DFT results

DFT (PBEsol) run on Al4Cu2CoIr (Cmm2, orthorhombic), neutral point defect V_Al (site 3 of 3), vs. pure elements, 32 atoms/cell finished: formation energy = 2.93 eV
DFT (PBE) run on ordered MgSe0.25Te0.75 (P3m1, trigonal), (11-20) face, 9.0 Å thick finished: ionization potential = 5.93 eV
PET-OMat-S (machine-learned potential) run on MgGeN2 (P3m1, trigonal), (11-20) face, 9.6 Å thick finished: surface energy = 1.06 J/m²
DFT (PBEsol) run on wurtzite AlP, (10-10) face, 6.7 Å thick finished: calculated smallest direct gap = 2.101 eV [observed: bulk AlP (zincblende, F-43m): smallest direct gap = 3.62 eV (298 K)]
DFT-LDA run on Nb2SeTe3, sheet finished: work function = 5.33 eV
DFT (PBEsol) run on Pt2Si (Pnma), (010) surface, 5.5 Å film finished: work function = 5.03 eV [observed: Pt2Si (I4/mmm): work function = 5.6 eV (approximate mid-value of reported values)]
DFT (PBEsol) run on MnFe2Ni3 (P2/m) finished: shortest distance between two atoms = 2.428 Å
PET-MAD-S 1.6 (machine-learned potential) run on BiSbSTe2 (R3m), Pb substituting for Sb, 1 in 7 (remark: doubtful: it includes the strain energy of another functional's geometry) finished: substitution energy = -0.77 eV
DFT-LDA run on MgTe, (001) surface slab, around 12 angstroms thick, outermost tellurium swapped out for selenium finished: calculated smallest direct gap = 1.014 eV
r2SCAN meta-GGA run on VLi6Cl8 (Fm-3m, cubic) finished: lattice constant a = 10.21 Å [observed: a = 10.294 Å (295 K, powder X-ray diffraction)]
TPSS run on Mn2BaSb2 (I4/mmm, tetragonal), point defect Sr_Ba, 1 out of 5 (remark: doubtful) finished: net spin moment of the cell = 0.000 μB
PBE+D3(BJ) run on Cu2Sb (P4/nmm), Ag substituting for Cu (12-fold site), under -1.5% of biaxial strain in the (001) plane, 1 in 16 finished: density of states within about 0.4 eV of the Fermi level = 0.305 states/eV per atom